Calculated properties

Within GW (G₀W₀@PBE), monoclinic ordered GeSe0.75Te0.25 in Pm is found to have a theoretical minimum direct energy gap of 1.102 eV.
Within WC, rhombohedral PbSnSTe in R3m is found to have a theoretical minimum direct energy gap of 0.190 eV.
When ZnS (zincblende, F-43m) is measured, the band gap is 3.68 eV (300 K). ZnS in P63/mmc was studied in GLLB-SC, where its theoretical minimum direct energy gap equals 2.363 eV.
Within PBE, Cs2BaPbCl6 in P4/mmm is found to have a theoretical minimum direct energy gap of 2.852 eV.
Experiment gives unstrained SiO2 (P42/mnm) an optical gap of 8.75 eV (single crystal, 290 K, optical absorption threshold). Within PBEsol, stishovite (SiO2) in P4_2/mnm (uniaxially strained by +4.5% along [110], zero transverse strain) is found to have a theoretical minimum direct energy gap of 4.700 eV.
trigonal MoSSe in P3m1 was studied in HSE06@PBE, where its theoretical minimum direct energy gap equals 1.301 eV.
Within PBE, orthorhombic ordered Hf0.25Zr0.75O2 in Pmm2 is found to have a theoretical minimum direct energy gap of 4.256 eV.
tetragonal ordered Mg0.5Zn0.5SnO2 in P4/nmm was studied in HSE06@PBE, where its theoretical minimum direct energy gap equals 2.288 eV.
Within B3LYP, tetragonal ordered PbZr0.5Ti0.5O3 in P4mm is found to have a theoretical minimum direct energy gap of 4.446 eV.
Within PBEsol+D3, trigonal ordered InTe0.25Se0.5S0.25 in P3m1 (remark: doubtful: the gap is so narrow that the bands may be crossed or inverted) is found to have a theoretical minimum direct energy gap of 0.109 eV.
tetragonal CsSi in I4_1/acd (+1.5% equibiaxial strain in (100)) was studied in PBE, where its theoretical minimum direct energy gap equals 1.146 eV.
Within revPBE, tetragonal BaSnHf2O6 in P4/mmm (P = 5 GPa) is found to have a theoretical minimum direct energy gap of 3.185 eV.
Within GW (G₀W₀@PBE), orthorhombic CSi2O6 in C222 is found to have a theoretical minimum direct energy gap of 8.972 eV.
tetragonal CuGaI4 in I-4 (+2.25% biaxial (001) strain at constant perpendicular cell length) was studied in LDA, where its theoretical minimum direct energy gap equals 1.670 eV.
Within PBE, cubic Ba2ZrPbO6 in Fm-3m is found to have a theoretical minimum direct energy gap of 2.395 eV.
Within revPBE, ScGaN2 in P3m1 (+2% biaxial strain in the (11-20) plane, other dimensions held) is found to have a theoretical minimum direct energy gap of 1.946 eV.